Computed values

PrRu3B2 (space group P6/mmm) was studied in r²SCAN, where its formation energy equals -0.4 eV atom⁻¹.
The (100) surface of ScHfN2 (space group I41/amd) was studied in r²SCAN, where its E_surf equals 1.6 J m⁻².
Within r²SCAN+rVV10, the (110) surface of Hf2TiO6 (space group P42/mnm) is found to have a valence band maximum below the vacuum level of 7.8 eV.
Within r²SCAN+rVV10, zinc blende aluminum monophosphide (space group F-43m) is found to have a magnetization M of 0.0 μB per atom.
monoclinic LiMnCl3 (space group C2/m) was studied in HSE, where its computed minimum direct band gap equals 5.41 eV.
A (10-11)-oriented surface of Sm-type elemental terbium was studied in r²SCAN+rVV10, where its vacuum work function equals 3.4 eV. Measurements on Tb (P63/mmc) find a work function of 3 eV (quoted in a compiled table of the elements' work functions).
monoclinic MgZn2Se3 (space group Cc) was studied in HSE, where its min[E_CB2(k) − E_CB1(k)] for k near the CBM (HSE06, up to 5 eV) equals 1.21 eV.
tetragonal Ag2BeSnSe4 (space group I-4) was studied in r²SCAN, where its average volume per atom equals 24 Å3/atom.